OsPd5 (Cmmm, no. 65) / MACE-MPA-0 (machine-learned potential) / ΔEf 0.17 eV per atom
B2AsN (P-4m2), at 2 GPa / DFT-PBEsol / wavenumber of the lowest-lying optical phonon at the Brillouin zone centre (negative if imaginary) 307.6 1/cm
Sc4S (R-3m) / DFT-HSE06 (remark: without LO-TO splitting) / top zone-centre optical mode 340 1/cm
BaCrF6 (R-3m, no. 166), at p = 4 GPa / r2SCAN+rVV10 / magnetic moment per atom 0.25 Bohr magnetons per atom
BaPb2O3 (Immm, no. 71) / r2SCAN+rVV10 / mh* (harmonic average over directions) 0.383 m_e
Co3Al2Ge2 (Immm), +0.5% biaxial strain in the (100) plane / DFT-r2SCAN / a-axis lattice constant 3.849 Å / b-axis length 4.013 Å / cell length c 11.57 Å / D_calc 6.992 g/cm3 / mean distance to the closest neighbouring atom 2.379 Å / shortest Al–X distance (X in the first shell) 2.419 Å
AgGaGeSe4 (I-4), on the lattice of AgGaSiSe4 / DFT-PBEsol / wavenumber of the lowest-lying optical phonon at the Brillouin zone centre (negative if imaginary) 51.16 1/cm
TiMo3 (Immm) / DFT (LDA) / electronic density of states near the Fermi level (within about 0.2 eV) 0.631 states/eV per atom / average electron speed at the Fermi level 5.369 10⁵ m/s
GaAlNP (P3m1, no. 156) / DFT-HSE06 / bulk modulus K 121 GPa
BCl3 (P63/m), at 2 GPa / r2SCAN+D3(BJ) / cell volume per atom 21.7 Å³ per atom; vs experimental value: BCl3 (P63/m) at ambient pressure: volume = 26.21 Å³/atom (diffraction)
Hf2ZrTiN4 (Pmmm, no. 47) / DFT-PBEsol / electronic density of states near the Fermi level (within about 0.2 eV) 0.352 states/eV per atom
SnSi3 (P-3m1, no. 164), at p = 1.5 GPa / DFT-HSE06 / theoretical lowest direct bandgap 0.672 eV
Na2CdZrO4 (I-4) / DFT-HSE06 / ΔEf -2.13 eV per atom
Li3NbSe2Te2 (Cmm2) / DFT-HSE06 / effective mass of electrons 1.37 m_e
Pd8NiPt (Cmmm, no. 65) / optB86b-vdW+SOC / theoretical VBM–CBM gap 0.00 eV
CsNaHgSe2 (I-4m2, no. 119) / vdW-DF-C09 / effective mass of electrons 0.12 m_e
SrGa2O4 (C2, no. 5) / DFT (LDA) / theoretical lowest direct bandgap 3.018 eV
Hf3Rh2Pt (P4/mmm, no. 123) / DFT-PBEsol / directionally averaged bare plasma frequency 6.157 eV / unscreened plasma energy in the basal plane 6.462 eV / c-axis unscreened plasma energy 5.497 eV / directionally averaged resistivity–mean free path product 7.293 10⁻¹⁶ Ω m² / basal-plane ρλ 6.637 10⁻¹⁶ Ω m² / c-axis resistivity–mean free path product 9.093 10⁻¹⁶ Ω m²
LaNbAl4 (F-43m) / DFT-HSE06 / aggregate compressional wave velocity VP 5.537 km s⁻¹ / polycrystalline transverse sound velocity 2.787 km s⁻¹ / elastic Debye temperature θD 348.1 K
Hf4NbVC6 (C2/m, no. 12) / DFT-HSE06 / ΔEf -0.87 eV per atom
InGa5P6 (P31m, no. 157) / DFT-r2SCAN (remark: without LO-TO splitting) / top zone-centre optical mode 387 1/cm
211 MAX phase Ta2AlC / MS-PBEl / electronic density of states near the Fermi level (within about 0.2 eV) 0.338 states/eV per atom
Ca2TiSnO6 (Fm-3m) / DFT-PBEsol (remark: doubtful) / effective mass of electrons 2.07 m_e
ZnInPS (R3m) / DFT-r2SCAN / D_calc 4.403 g/cm3 / mean distance to the closest neighbouring atom 2.402 Å / a-axis lattice constant 4.033 Å / cell length c 19.54 Å / average of the 4 shortest interatomic distances from the In site 2.502 Å